Computed values

Compound & Symmetry & observed & Method & Remark & Result \\
\hline
FrTl4Br5 & Immm & - & DFT-HSE06 & - & calculated smallest direct gap 3.32 eV; calculated energy gap including spin-orbit interaction 3.02 eV; calculated smallest direct gap including spin–orbit coupling (SOC) 3.07 eV \\
Rb$_{2}$ZrTeS$_{2}$ & No. 63 & - & DFT-HSE06 & - & calculated smallest direct gap 1.96 eV; calculated energy gap including spin-orbit interaction 1.91 eV; calculated smallest direct gap including spin–orbit coupling (SOC) 1.91 eV \\
Na$_{2}$PbNpBr$_{8}$ & No. 10 & - & DFT-HSE06 & - & calculated smallest direct gap 1.75 eV \\
LiBiZnO4 & Imma & - & DFT-HSE06 & - & calculated smallest direct gap 1.96 eV; calculated energy gap including spin-orbit interaction 1.99 eV; calculated smallest direct gap including spin–orbit coupling (SOC) 1.99 eV \\
Ag$_{2}$MgO$_{4}$ & No. 88 & - & DFT-HSE06 & - & calculated smallest direct gap 2.38 eV; calculated energy gap including spin-orbit interaction 2.36 eV \\
CsNaZnH$_{4}$ & No. 11 & - & DFT-r2SCAN & - & calculated smallest direct gap 4.48 eV \\
Hf3O3N2 & Cm & - & DFT-HSE06 & - & calculated smallest direct gap 4.64 eV; calculated energy gap including spin-orbit interaction 4.38 eV; calculated smallest direct gap including spin–orbit coupling (SOC) 4.59 eV \\
SrCo(CO$_{3}$)$_{2}$ & No. 2 & - & DFT-HSE06 & - & calculated smallest direct gap 4.88 eV \\
Na$_{4}$CdSi$_{2}$Se$_{6}$ & No. 5 & - & DFT-HSE06 & - & calculated smallest direct gap 3.41 eV; calculated energy gap including spin-orbit interaction 3.17 eV \\
Fr2LiAlP2 & Ibam & - & DFT-HSE06 & - & calculated smallest direct gap 2.17 eV; calculated energy gap including spin-orbit interaction 2.01 eV; calculated smallest direct gap including spin–orbit coupling (SOC) 2.10 eV \\
CuC$_{6}$N$_{2}$H$_{4}$SCl & No. 46 & - & DFT-HSE06 & - & calculated smallest direct gap 1.73 eV; calculated energy gap including spin-orbit interaction 1.66 eV \\
MgZnPbAs2 & P3m1 & - & DFT-HSE06 & - & calculated smallest direct gap 0.49 eV; calculated energy gap including spin-orbit interaction 0.00 eV \\
BaHg$_{2}$(BO$_{3}$)$_{2}$ & No. 2 & - & DFT-HSE06 & - & calculated smallest direct gap 3.53 eV; calculated energy gap including spin-orbit interaction 2.77 eV; calculated smallest direct gap including spin–orbit coupling (SOC) 3.54 eV \\
K$_{2}$RaBr$_{6}$ & No. 2 & - & DFT-HSE06 & - & calculated smallest direct gap 3.05 eV; calculated energy gap including spin-orbit interaction 3.02 eV; calculated smallest direct gap including spin–orbit coupling (SOC) 3.02 eV \\
Sr$_{2}$SiS$_{4}$ & No. 11 & band gap = 4.35 eV (monoclinic P21/m, powder, diffuse reflectance) & DFT-HSE06 & - & calculated smallest direct gap 4.16 eV; calculated energy gap including spin-orbit interaction 3.95 eV \\
C$_{7}$H$_{7}$N$_{5}$O$_{2}$S & No. 2 & - & DFT-HSE06 & - & calculated smallest direct gap 4.85 eV; calculated energy gap including spin-orbit interaction 4.78 eV \\
CuPdBr$_{6}$ & No. 12 & - & DFT-HSE06 & - & calculated smallest direct gap 1.50 eV \\
Rb$_{2}$TlInSe$_{4}$ & No. 82 & - & DFT-HSE06 & - & calculated smallest direct gap 1.63 eV; calculated energy gap including spin-orbit interaction 1.60 eV; calculated smallest direct gap including spin–orbit coupling (SOC) 1.60 eV \\
C$_{16}$H$_{18}$ClNO$_{2}$ & No. 4 & - & DFT-HSE06 & - & calculated smallest direct gap 5.25 eV; calculated energy gap including spin-orbit interaction 5.25 eV \\
K$_{2}$Sc$_{2}$NpO$_{6}$ & No. 12 & - & DFT-HSE06 & - & calculated smallest direct gap 3.57 eV \\
MgSbAsO$_{6}$ & No. 163 & - & DFT-HSE06 & - & calculated smallest direct gap 4.73 eV; calculated energy gap including spin-orbit interaction 4.65 eV; calculated smallest direct gap including spin–orbit coupling (SOC) 4.73 eV \\
BiRuO4 & C2/c & - & DFT-HSE06 & - & calculated smallest direct gap 1.56 eV \\
NaPuWO$_{4}$(SO$_{4}$) & No. 82 & - & DFT-HSE06 & - & calculated smallest direct gap 3.15 eV \\
strontium monofluorophosphate & No. 14 & - & DFT-r2SCAN & - & calculated smallest direct gap 6.44 eV \\
Sc$_{2}$I$_{3}$Br & No. 12 & - & DFT-HSE06 & - & calculated smallest direct gap 0.58 eV; calculated energy gap including spin-orbit interaction 0.36 eV \\
K$_{2}$CaCd$_{2}$O$_{4}$ & No. 12 & - & DFT-HSE06 & - & calculated smallest direct gap 2.66 eV; calculated energy gap including spin-orbit interaction 2.59 eV \\
LiGeTaO$_{5}$ & No. 14 & - & DFT-HSE06 & - & calculated smallest direct gap 5.56 eV; calculated energy gap including spin-orbit interaction 5.51 eV; calculated smallest direct gap including spin–orbit coupling (SOC) 5.51 eV \\
Sr$_{7}$SnN$_{6}$ & No. 60 & - & DFT-HSE06 & - & calculated smallest direct gap 1.99 eV; calculated energy gap including spin-orbit interaction 1.95 eV; calculated smallest direct gap including spin–orbit coupling (SOC) 1.99 eV \\
zavaritskite (bismuth oxyfluoride) & - & band gap = 3.4 eV, band gap = 3.6 eV (matlockite (PbFCl) type) & DFT-HSE06 & - & calculated smallest direct gap 4.51 eV; calculated energy gap including spin-orbit interaction 4.04 eV; calculated smallest direct gap including spin–orbit coupling (SOC) 4.04 eV \\
K2LiScP2 & Ibam & - & DFT-HSE06 & - & calculated smallest direct gap 2.03 eV; calculated energy gap including spin-orbit interaction 2.01 eV \\
Cs2RbSmF6 & P21/c & - & DFT-HSE06 & 4f levels left out & calculated smallest direct gap 8.41 eV \\
Zn$_{2}$(BO$_{3}$)Br & No. 167 & - & DFT-HSE06 & - & calculated smallest direct gap 4.77 eV; calculated energy gap including spin-orbit interaction 4.61 eV; calculated smallest direct gap including spin–orbit coupling (SOC) 4.61 eV \\